Simulation summary

With PET-OMat-S (machine-learned potential), we obtain for CoFeMnNi9 (No. 38) a frequency of the lowest Γ-point optical mode (negative values denote imaginary frequencies) of 105.9 cm^-1.

Calculations on TiSiC2 (R3m) with GGA-PBEsol yield a volume of 11.6 A^3/atom.

With PBE+D3, we obtain for In4SSe2Te (No. 156) a calculated minimum direct energy gap of 0.173 eV.

Calculations on Co17SmY (No. 160) with GGA-PBE yield a volume of 12.7 A^3/atom.

Calculations on PtTi3 (No. 223) with r2SCAN meta-GGA yield a volume of 15.9 A^3/atom. Experiment gives it a volume of 15.91 Å³/atom (diffraction).

With GGA-PBE, we obtain for an atomically thin sheet of CdF2 an ionization potential (IP) of 8.77 eV.

Calculations on Ag2BrCl3Li2 (No. 25) with GGA-PBE yield a formation energy from the elements of -1.09 eV per atom.

Calculations on ordered Cs0.5Rb0.5I (No. 123) with SevenNet-l3i5+D3(BJ) (machine-learned potential) (remark: without LO-TO splitting) yield a highest phonon wavenumber at q = 0 (without LO–TO splitting) of 69 cm^-1.

With PET-OMAD-S (machine-learned potential), we obtain for GaAl2Sb2As (P3m1) (+2% biaxial strain in the (10-10) plane) (remark: without LO-TO splitting) a highest phonon wavenumber at q = 0 (without LO–TO splitting) of 330 cm^-1.

Calculations on B3InN4 (No. 25) with MACE-MPA-0 (machine-learned potential) (remark: doubtful: it includes the strain energy of another functional's geometry) yield a formation energy from the elements of -0.17 eV per atom.

Calculations on CuSbTi (No. 194) with SevenNet-l3i5 (machine-learned potential) yield a frequency of the lowest Γ-point optical mode (negative values denote imaginary frequencies) of -72.55 cm^-1.

Calculations on Al3As2P (No. 44) (-2% strain applied along the [010] axis) with DFT-LDA yield a volume of 21.3 A^3/atom.